First-principles data

DFT-PBEsol run on monoclinic InAl₅Sb₆ (space group Pm) finished: unit-cell edge length a = 7.618 Å, unit cell dimension b = 4.406 Å, unit cell dimension c = 10.77 Å, ρ_calc = 4.502 g cm⁻³, avg. NN distance rNN = 2.676 Å, lattice parameter β (conventional cell) = 90.04 °
DFT-r2SCAN run on monoclinic ScHf₂VC₄ (space group P2/m), -4.5% biaxial strain parallel to (010) finished: unit-cell edge length a = 5.244 Å, unit cell dimension b = 3.284 Å, unit cell dimension c = 5.299 Å, ρ_calc = 9.650 g cm⁻³, avg. NN distance rNN = 2.126 Å, minimum distance from C to its nearest neighbors = 2.062 Å
DFT-HSE06 run on MgCd2Te3 (space group Cc) finished: unit-cell edge length a = 7.993 Å, unit cell dimension b = 13.84 Å, unit cell dimension c = 7.999 Å, ρ_calc = 5.031 g cm⁻³, avg. NN distance rNN = 2.810 Å, lattice parameter β (conventional cell) = 109.5 °
DFT-HSE06 run on monoclinic ordered Ba₀.₅Sr₀.₅O₂ (space group C2/m), at p = 12 GPa finished: unit-cell edge length a = 6.476 Å, unit cell dimension b = 5.038 Å, unit cell dimension c = 5.038 Å, ρ_calc = 5.838 g cm⁻³, avg. NN distance rNN = 1.807 Å
DFT-r2SCAN run on orthorhombic Cu₂HgSnS₂Se₂ (space group Fmm2) finished: unit-cell edge length a = 8.092 Å, unit cell dimension b = 8.103 Å, unit cell dimension c = 11.21 Å, ρ_calc = 6.038 g cm⁻³, avg. NN distance rNN = 2.391 Å
r2SCAN+rVV10 run on Ta2MoSe4Te2 (space group P3m1), +4.5% biaxial strain in the (0001) plane finished: unit-cell edge length a = 3.631 Å, unit cell dimension c = 20.34 Å, ρ_calc = 7.360 g cm⁻³, avg. NN distance rNN = 2.673 Å, minimum distance from Te to its nearest neighbors = 2.737 Å, longest Te–neighbour distance in the first coordination sphere = 2.739 Å
DFT-r2SCAN run on SrRu2O6 (space group P-31m) finished: unit-cell edge length a = 5.266 Å, unit cell dimension c = 5.116 Å, ρ_calc = 5.212 g cm⁻³, avg. NN distance rNN = 1.999 Å, minimum distance from Ru to its nearest neighbors = 1.932 Å, longest Ru–neighbour distance in the first coordination sphere = 1.932 Å [measured: a = 5.201, c = 5.23 Å (293 K, X-ray powder diffraction)]
DFT-PBEsol run on orthorhombic Hf₂TiSiO₈ (space group Cmm2) finished: unit-cell edge length a = 6.479 Å, unit cell dimension b = 6.530 Å, unit cell dimension c = 6.046 Å, ρ_calc = 7.282 g cm⁻³, avg. NN distance rNN = 1.891 Å, minimum distance from O to its nearest neighbors = 1.796 Å
DFT-r2SCAN run on anti-CdCl2-type dicesium oxide (space group R-3m) finished: unit-cell edge length a = 4.206 Å, unit cell dimension c = 20.17 Å, ρ_calc = 4.543 g cm⁻³, avg. NN distance rNN = 2.861 Å, minimum Cs–neighbor distance d_min = 2.861 Å [measured: a = 4.256, c = 18.99 Å (X-ray powder diffraction), density 4.71 g/cm³ (anti-CdCl2 type, powder, calculated from measured lattice constants, X-ray density)]
DFT-HSE06 run on ZnAlNO (space group Pmc21) finished: unit-cell edge length a = 3.149 Å, unit cell dimension b = 5.535 Å, unit cell dimension c = 5.089 Å, ρ_calc = 4.583 g cm⁻³, avg. NN distance rNN = 1.866 Å
DFT-r2SCAN run on orthorhombic Ti₃Pt₃Ge₂Si (space group Imm2), +1.6% biaxial strain parallel to (001) finished: unit-cell edge length a = 4.253 Å, unit cell dimension b = 12.77 Å, unit cell dimension c = 5.815 Å, ρ_calc = 9.488 g cm⁻³, avg. NN distance rNN = 2.550 Å, minimum distance from Pt to its nearest neighbors = 2.524 Å
r2SCAN+D3(BJ) run on trigonal HfSn₄Se₁₀ (space group P-3m1), +1.5% biaxial strain parallel to (0001) finished: unit-cell edge length a = 3.866 Å, unit cell dimension c = 30.77 Å, ρ_calc = 6.019 g cm⁻³, avg. NN distance rNN = 2.717 Å, minimum distance from Sn to its nearest neighbors = 2.723 Å, longest Sn–neighbour distance in the first coordination sphere = 2.724 Å
DFT-HSE06 run on tetragonal NaAlSe₂ (space group I-42d), uniaxially strained by +0.8% along [110] finished: unit-cell edge length a = 6.587 Å, unit cell dimension c = 9.751 Å, ρ_calc = 3.264 g cm⁻³, avg. NN distance rNN = 2.519 Å, minimum distance from Na to its nearest neighbors = 2.903 Å, longest Na–neighbour distance in the first coordination sphere = 2.908 Å
DFT-r2SCAN run on Bi3SbO2S4 (space group Cm), at 4.5 GPa finished: unit-cell edge length a = 10.67 Å, unit cell dimension b = 3.854 Å, unit cell dimension c = 10.61 Å, ρ_calc = 7.267 g cm⁻³, avg. NN distance rNN = 2.404 Å, minimum distance from O to its nearest neighbors = 2.189 Å
DFT-HSE06 run on chalcopyrite copper aluminium ditelluride, +1.5% biaxial strain parallel to (001) finished: unit-cell edge length a = 6.162 Å, unit cell dimension c = 11.81 Å, ρ_calc = 5.121 g cm⁻³, avg. NN distance rNN = 2.627 Å, minimum distance from Al to its nearest neighbors = 2.641 Å, longest Al–neighbour distance in the first coordination sphere = 2.641 Å [measured: unstrained CuAlTe2 (chalcopyrite, I-42d): a = 5.976, c = 11.8 Å (298 K), density 5.5 g/cm³]
DFT-r2SCAN run on monoclinic Pd₂Cu₂Sn (space group C2/m), +3% biaxial strain parallel to (001) finished: unit-cell edge length a = 8.428 Å, unit cell dimension b = 4.149 Å, unit cell dimension c = 5.943 Å, ρ_calc = 10.17 g cm⁻³, avg. NN distance rNN = 2.603 Å, longest Pd–neighbour distance in the first coordination sphere = 2.899 Å
DFT-r2SCAN run on Y3Ge7 (space group Cmmm) finished: unit-cell edge length a = 4.005 Å, unit cell dimension b = 25.01 Å, unit cell dimension c = 4.123 Å, ρ_calc = 6.233 g cm⁻³, avg. NN distance rNN = 2.839 Å, minimum distance from Ge to its nearest neighbors = 2.562 Å
DFT-r2SCAN run on tetragonal CrPt₇ (space group I4/mmm) finished: unit-cell edge length a = 3.918 Å, unit cell dimension c = 15.72 Å, ρ_calc = 19.51 g cm⁻³, avg. NN distance rNN = 2.741 Å, minimum distance from Cr to its nearest neighbors = 2.731 Å, longest Cr–neighbour distance in the first coordination sphere = 2.771 Å
DFT-r2SCAN run on triclinic MnCoPd₂Ni₈ (space group P-1), +0.8% biaxial strain parallel to (001) finished: unit-cell edge length a = 5.198 Å, unit cell dimension b = 5.644 Å, unit cell dimension c = 5.718 Å, ρ_calc = 9.357 g cm⁻³, avg. NN distance rNN = 2.469 Å, minimum distance from Pd to its nearest neighbors = 2.528 Å
DFT-r2SCAN run on famatinite-type Cu₃SbSe₄, uniaxially strained by -1% along [001] finished: unit-cell edge length a = 5.687 Å, unit cell dimension c = 11.18 Å, ρ_calc = 5.771 g cm⁻³, avg. NN distance rNN = 2.425 Å, minimum distance from Se to its nearest neighbors = 2.397 Å, longest Se–neighbour distance in the first coordination sphere = 2.609 Å [measured: unstrained Cu3SbSe4 (famatinite, I-42m): a = 5.645 Å; unstrained Cu3SbSe4 (stannite type, I-42m): density 5.77 g/cm³ (298 K)]
DFT-r2SCAN run on Fe2TeS6 (space group P42/mnm) finished: unit-cell edge length a = 5.696 Å, unit cell dimension c = 10.87 Å, ρ_calc = 4.066 g cm⁻³, avg. NN distance rNN = 2.278 Å, minimum distance from S to its nearest neighbors = 2.222 Å, longest S–neighbour distance in the first coordination sphere = 2.776 Å
rev-vdW-DF2 run on triclinic InHSe (space group P-1) finished: unit-cell edge length a = 4.050 Å, unit cell dimension b = 4.050 Å, unit cell dimension c = 10.69 Å, ρ_calc = 4.261 g cm⁻³, avg. NN distance rNN = 2.032 Å
DFT-r2SCAN run on tetragonal Sr₃AlO₄F (space group I4/mcm) finished: unit-cell edge length a = 6.765 Å, unit cell dimension c = 11.17 Å, ρ_calc = 4.845 g cm⁻³, avg. NN distance rNN = 2.121 Å [measured: a = 6.782, c = 11.144 Å]
DFT-r2SCAN run on NiAs-type NbS (space group P63/mmc), -1.5% uniaxial strain along [1-100] finished: unit-cell edge length a = 3.265 Å, unit cell dimension c = 6.658 Å, ρ_calc = 6.684 g cm⁻³, avg. NN distance rNN = 2.520 Å, minimum distance from S to its nearest neighbors = 2.520 Å, longest S–neighbour distance in the first coordination sphere = 2.523 Å [measured: unstrained NbS (NiAs type, P63/mmc): a = 3.32, c = 6.46 Å]